With DFT-PBEsol, we obtain for Y₂Ir₅B₄ (Fmmm) a theoretical energy gap of 0.0 eV.
With DFT-PBEsol, we obtain for A-site-ordered perovskite LaCu₃Ru₄O₁₂ a theoretical energy gap of 0.0 eV.
Calculations on Nd₂PtGe₃ (Pmm2) with DFT (r2SCAN) (remark: 4f levels left out) yield a theoretical energy gap of 0.0 eV.
Calculations on SrMg2Ga2N4 (Cm) with hybrid DFT (HSE06) yield a theoretical energy gap of 3.0 eV.
With r2SCAN+rVV10, we obtain for Ca2NbO4 (Pbam) a theoretical energy gap of 0.6 eV.
Calculations on Gd(SH)S (P2₁/c) with hybrid DFT (HSE06) yield a theoretical energy gap of 3.2 eV.
With PBE0, we obtain for Zr₈SbSi₇O₃₂ (I-4) a theoretical energy gap of 1.9 eV.
Calculations on double perovskite Ca₃WO₆ with hybrid DFT (HSE06) yield a theoretical energy gap of 4.7 eV. Measurements on it find a band gap of 3.6 eV (powder, diffuse reflectance).
Calculations on Sc₂O₂S (P6₃/mmc) with hybrid DFT (HSE06) yield a theoretical energy gap of 3.2 eV.
Calculations on Ca₂Ga₂O₂Se₃ (P-3m1) with hybrid DFT (HSE06) yield a theoretical energy gap of 0.7 eV.
Calculations on β-V2O5 (P21/m) with hybrid DFT (HSE06) yield a theoretical energy gap of 2.9 eV. In the lab, V2O5 (Pmmn) shows a band gap of 2.1 eV.
With DFT (r2SCAN), we obtain for Ba₂Sr₆Ni (Fm-3m) a theoretical energy gap of 0.0 eV.
With hybrid DFT (HSE06), we obtain for La₃VO₆ (Cmc2₁) a theoretical energy gap of 2.6 eV.
With hybrid DFT (HSE06), we obtain for BaGe₂O₅ (Cmce) a theoretical energy gap of 4.0 eV.
Calculations on InGe2SbTe5 (P3m1) with hybrid DFT (HSE06) yield a theoretical energy gap of 0.4 eV.
With DFT (r2SCAN), we obtain for PdAg6 (R-3m) a theoretical energy gap of 0.0 eV.